First-principles data

Compound	Space group	System	Theory	Result	measured
CeCoFeGe₂	I4̄m2	-	DFT-PBEsol	a 3.993 Å; unit-cell parameter c 9.868 Å; theoretical density 8.448 g/cm³; mean distance to the closest neighbouring atom 2.472 Å	-
CoCu2Al3	Fmm2	-	DFT-PBEsol	a 4.683 Å; unit cell dimension b 8.899 Å; unit-cell parameter c 7.685 Å; theoretical density 5.536 g/cm³; mean distance to the closest neighbouring atom 2.426 Å; distance from Co to its farthest first-shell neighbor 3.175 Å	-
BiSbSe₂Te	R3m	-1.5% biaxial strain in the (0001) plane	PBE+D3(BJ)	a 4.109 Å; unit-cell parameter c 29.23 Å; theoretical density 7.184 g/cm³; mean distance to the closest neighbouring atom 2.893 Å; shortest center-to-vertex distance in the Sb coordination polyhedron 2.810 Å; distance from Sb to its farthest first-shell neighbor 3.125 Å	unstrained BiSbSe2Te (R3m): a = 4.16, c = 29.41 Å (powder XRD of crushed crystals)
ZrMoCS	P-6m2	P-6m2 order with 100% unlike pairs	DFT-PBEsol	a 3.301 Å; unit-cell parameter c 11.63 Å; theoretical density 6.998 g/cm³; mean distance to the closest neighbouring atom 2.295 Å	-
Co₂Fe₃Pd₅	C2/m	-0.8% biaxial strain in the (100) plane	DFT-PBE	a 13.78 Å; unit cell dimension b 3.763 Å; unit-cell parameter c 5.325 Å; theoretical density 10.04 g/cm³; mean distance to the closest neighbouring atom 2.649 Å; shortest center-to-vertex distance in the Co coordination polyhedron 2.651 Å	-
Y4Pd4AlBi	P4/m	-	DFT-PBE	a 7.592 Å; unit-cell parameter c 3.877 Å; theoretical density 7.559 g/cm³; mean distance to the closest neighbouring atom 2.849 Å	-
F₁₀Hg₂MnV	P2₁/c	-	PBE+U	a 8.010 Å; unit cell dimension b 6.614 Å; unit-cell parameter c 9.148 Å; β angle of the conventional unit cell 116.2 °	-
LiO₃Os	R3̄c	-1.5% biaxial strain in the (0001) plane	DFT-r2SCAN	a 5.014 Å; unit-cell parameter c 13.29 Å; theoretical density 8.438 g/cm³; mean distance to the closest neighbouring atom 1.879 Å; shortest center-to-vertex distance in the Li coordination polyhedron 1.866 Å; distance from Li to its farthest first-shell neighbor 1.866 Å	unstrained LiO3Os (R-3c): a = 5.064, c = 13.211 Å (300 K, neutron powder diffraction)